First-principles data

At the LDA level, B3 aluminum arsenide(110) surface (film 4.1 angstroms in thickness) shows a calculated band gap of 1.89 eV. When bulk AlAs (zinc blende, F-43m) is measured, the band gap is 2.1 eV (photoresponse of surface barrier contact). At the PBEsol level, a (10-10) film of ZnSe (about 14 Å thick, with Te for the outermost Se) shows a calculated band gap of 0.99 eV. At the PBE level, gamma′-Co3Ti(111) surface (film 10.2 angstroms in thickness) shows a calculated band gap of 0.00 eV. According to LDA, a sheet of 1T-HfS2 (P-3m1) (4 layers) has a calculated band gap of 0.93 eV. As measured, bulk HfS2 (P-3m1) has a band gap of 1.9 eV. According to PBE, AlBi2TiO6(11-20) surface (R-3, no. 148) (film 5.5 angstroms in thickness) (remark: doubtful: the gap is so narrow that the bands may be crossed or inverted) has a calculated band gap of 0.08 eV. At the PBE level, AlNiReLu(110) surface (F-43m, no. 216) (film 6.7 angstroms in thickness) shows a calculated band gap of 0.00 eV. According to LDA, cubic indium(III) arsenide (F-43m, no. 216) has a calculated band gap of 0.00 eV. As measured, it has a band gap of 0.35 eV (bulk). According to PBE, Sn2NiPd(100) surface (Pmn21, no. 31) (film 3.9 angstroms in thickness) has a calculated band gap of 0.00 eV.